First-principles data

## PtTe (R-3m)
PBEsol results
D(E) averaged from about 0.2 eV below to about 0.2 eV above EF: 0.467 states/eV per atom
mean carrier speed at the Fermi energy: 8.024 10⁵ m/s

## delafossite PdCoO2 (R-3m), (11-20) surface, 4.2 Å film
LDA results
D(E) averaged from about 0.2 eV below to about 0.2 eV above EF: 0.843 states/eV per atom

## CdIn2Se4 (I-42m)
PBE results
calculated energy gap: 0.76 eV
experiment: CdIn2Se4 (α, P-42m): band gap 1.55 eV (indirect, photoconductivity)

## CuCrGe2O6 (R3, No. 146), Co-on-Cr substitution (Co_{Cr}), substituted fraction x = 1/4
PBE results
total magnetic moment per cell: 13 μ_B
maximum local spin moment: 2.521 μ_B

## Li2HfF6 (P-31m, No. 162), (10-10)-oriented surface, slab thickness = 8.6 Å
r²SCAN results
electron affinity χ: 0.86 eV

## CrOCl, two-dimensional structure
PBE+U results
electron affinity χ: 4.98 eV

## Pt (Fm-3m, No. 225), (111)-oriented surface, slab thickness = 20.6 Å
PBE results
surface energy per unit area: 1.56 J/m²
experiment: Pt (Fm-3m): mean surface energy 2.49 J/m² (by extrapolating the liquid's surface tension to 0 K)

## Ti4CN3 (R-3m, No. 166), (11-20)-oriented surface, slab thickness = 7.5 Å
PET-OMAD-S (machine-learned potential) results
surface energy per unit area: 3.26 J/m²

## PtNiGe2 (Pmc21, No. 26), (010)-oriented surface, slab thickness = 11.9 Å
PBEsol results
electron work function: 4.79 eV

## Pt2CuAl6 (P-3m1, No. 164), Ge-on-Al substitution (Ge_{Al}) (next to 6 Al and 4 Pt), x_Ge = 16.7%
r²SCAN results
lattice parameter along the a axis: 4.124 Å
unit-cell edge length c: 10.22 Å
doped-site bond distance d_avg, averaged over the 10 nearest neighbours: 2.789 Å
ΔV_atom/V_atom: 0.196 %

## marcasite-type OsP2 (Pnnm), (010) surface, 5.9 Å film
WC results
calculated energy gap: 0.18 eV
experiment: bulk OsP2 (Pnnm): band gap 1.13 eV (powder, 298 K, diffuse reflectance)

## AsPN2F4 (Cm), Si substituting for N (site 1 of 2), 1 in 6
PBE+D3(BJ) results
lattice parameter along the a axis: 5.844 Å
lattice constant b: 8.714 Å
unit-cell edge length c: 5.224 Å
doped-site bond distance d_avg, averaged over the 2 nearest neighbours: 2.365 Å
ΔV_atom/V_atom: 11.93 %

## TiSnSe4 (P2/m, No. 10), two-dimensional structure, 1L nanosheet
PBEsol results
D(E) averaged from about 0.2 eV below to about 0.2 eV above EF: 0.215 states/eV per atom

## MnNiF4 (Cmmm, No. 65), neutral F self-interstitial (F_{i}), periodic cell with 24 atoms
WC results
total magnetic moment per cell: 11 μ_B
maximum local spin moment: 4.513 μ_B

## ordered CsSn0.5Ge0.5Br0.5Cl2.5 (Pmmm, No. 47)
HSE06 results
remark: doubtful: it includes the strain energy of another functional's geometry
formation energy referenced to the P4/mmm phases of Cs2SnGeBr6 and Cs2SnGeCl6: -5.142 meV per atom

## Ba2S3 (I41md)
HSE06 results
calculated energy gap: 2.63 eV